DFT results

Calculations on monoclinic Cs4HCl2Br (space group P2/m, #10) with PBEsol yield a theoretical largest energy gap near the Fermi level of 3.190 eV and a theoretical energy gap between occupied and unoccupied states of 3.190 eV.
With WC, we obtain for scheelite-type BaMoO4 (space group I41/a) a theoretical largest energy gap near the Fermi level of 4.117 eV and a theoretical energy gap between occupied and unoccupied states of 4.117 eV. Experiment gives BaMoO4 (I41/a) an optical gap of 4.47 eV (scheelite, powder, ball-milled 30 min at 850 rpm, crystallite size 27 nm, UV-Vis absorption).
Calculations on the Vac_Pb[0] defect in rhombohedral La2PbI2 (space group R-3m, #166) (supercell of 35 atoms) with r2SCAN+rVV10 yield a theoretical largest energy gap near the Fermi level of 0.349 eV and a theoretical energy gap between occupied and unoccupied states of 0.000 eV.
With r2SCAN, we obtain for the Sb_S defect (next to 4 Zn) in rhombohedral Mg3Zn4S2Se5 (space group R3m, #160) (1 out of 6) a theoretical largest energy gap near the Fermi level of 1.196 eV and a theoretical energy gap between occupied and unoccupied states of 0.213 eV.
Calculations on the Vac_I[0] defect in trigonal Ca2CdI6 (space group P-31m, #162) (supercell of 27 atoms) with rVV10 yield a theoretical largest energy gap near the Fermi level of 1.752 eV and a theoretical energy gap between occupied and unoccupied states of 0.000 eV.
With sX-LDA, we obtain for galena (PbS) a theoretical largest energy gap near the Fermi level of 0.516 eV and a theoretical energy gap between occupied and unoccupied states of 0.516 eV. As measured, it has a band gap of 0.41 eV (powder, diffuse reflectance).
Calculations on orthorhombic RhGeTe (space group Pbca, #61) with HSE06 yield a theoretical largest energy gap near the Fermi level of 0.725 eV and a theoretical energy gap between occupied and unoccupied states of 0.725 eV.
Calculations on the Ar_i[0] defect in zincblende GaSb (supercell of 32 atoms) with r2SCAN yield a theoretical largest energy gap near the Fermi level of 0.381 eV and a theoretical energy gap between occupied and unoccupied states of 0.381 eV. When undoped GaSb (F-43m) is measured, the band gap is 0.67 eV (direct).
Calculations on the Ge_O defect (next to 4 La) in cubic La2Zr2O7 (space group Fd-3m, #227) (1 out of 28) with v2-sregTM yield a theoretical largest energy gap near the Fermi level of 2.184 eV and a theoretical energy gap between occupied and unoccupied states of 1.438 eV.
Calculations on the Ba_La defect in rhombohedral LaCoH6 (space group R-3m, #166) (1 out of 4) with PBEsol+SOC yield a theoretical largest energy gap near the Fermi level of 1.290 eV and a theoretical energy gap between occupied and unoccupied states of 0.000 eV.
With HSE06, we obtain for the Ni_Mn defect in monoclinic H2MnPCO6 (space group C2/m, #12) (1 out of 4) a theoretical largest energy gap near the Fermi level of 4.283 eV, a theoretical energy gap between occupied and unoccupied states of 4.283 eV, a net μ_spin per cell of 17 μB and a maximum site-projected spin moment of 4.532 μB.
Calculations on a neutral Cd interstitial in Cd3Hg2Zn3S8 (space group P3m1) (48-atom cell) with DD-RSH-CAM+SOC yield a theoretical largest energy gap near the Fermi level of 2.043 eV and a theoretical energy gap between occupied and unoccupied states of 2.043 eV.
With LDA, we obtain for SrPb2Te3 (space group P-3m1) a theoretical largest energy gap near the Fermi level of 1.109 eV and a theoretical energy gap between occupied and unoccupied states of 1.109 eV.
Calculations on the In_Sr defect in cubic Sr6GeO8 (space group Fm-3m, #225) (In doping level: 16.7%) with LDA yield a theoretical largest energy gap near the Fermi level of 0.953 eV and a theoretical energy gap between occupied and unoccupied states of 0.000 eV.
With PBEsol, we obtain for the Kr_i[0] defect in monoclinic MgCd4SeTe4 (space group Cm, #8) (supercell of 30 atoms) a theoretical largest energy gap near the Fermi level of 0.785 eV and a theoretical energy gap between occupied and unoccupied states of 0.785 eV.
With DD-PBE0, we obtain for rhombohedral CsRbHCl (space group R3m, #160) a theoretical largest energy gap near the Fermi level of 5.995 eV and a theoretical energy gap between occupied and unoccupied states of 5.995 eV.
With HISS, we obtain for a neutral Sb vacancy (site 3 of 4) in a sheet of Sb4STe5 (20-atom cell) (remark: doubtful: the moment doesn't fit the electron count, so bands are partly filled on this k-mesh) a theoretical largest energy gap near the Fermi level of 0.882 eV, a theoretical energy gap between occupied and unoccupied states of 0.000 eV, a net μ_spin per cell of 1.5 μB and a maximum site-projected spin moment of 0.323 μB.
Calculations on triclinic Hf3ZrSe5Te3 (space group P1, #1) with HISS yield a theoretical largest energy gap near the Fermi level of 0.257 eV and a theoretical energy gap between occupied and unoccupied states of 0.257 eV.
Calculations on the Vac_Ra[0] defect in tetragonal RaSr2F6 (space group I4/mmm, #139) (supercell of 36 atoms) with r2SCAN50 yield a theoretical largest energy gap near the Fermi level of 8.026 eV, a theoretical energy gap between occupied and unoccupied states of 1.929 eV, a net μ_spin per cell of 2 μB and a maximum site-projected spin moment of 0.456 μB.
Calculations on the Bi_i[0] defect in trigonal BaMgBiH (space group P3m1, #156) (supercell of 32 atoms) with LDA yield a theoretical largest energy gap near the Fermi level of 0.542 eV and a theoretical energy gap between occupied and unoccupied states of 0.000 eV.
With LDA, we obtain for S substituting for O (site 7 of 9) in Y2Sc4O9 (space group Cm) (11.1% S) a theoretical largest energy gap near the Fermi level of 1.836 eV and a theoretical energy gap between occupied and unoccupied states of 1.836 eV.
With HSE06, we obtain for the Cl_Se defect (site 3 of 3) in rhombohedral Pb4SnS2Se3 (space group R3m, #160) (1 out of 12) a theoretical largest energy gap near the Fermi level of 0.591 eV and a theoretical energy gap between occupied and unoccupied states of 0.000 eV.
With HSE12, we obtain for the Re_Y defect in 2H-YCuO2 (space group P6_3/mmc, #194) (1 out of 8) (remark: doubtful) a theoretical largest energy gap near the Fermi level of 1.692 eV. In experiments on undoped YCuO2 (phase not stated), the optical gap is 3.5 eV.
Calculations on the Ge_Sb defect in hexagonal NaBeSb (space group P6_3/mmc, #194) (1 out of 8) with HSE06 yield a theoretical largest energy gap near the Fermi level of 1.260 eV and a theoretical energy gap between occupied and unoccupied states of 0.000 eV.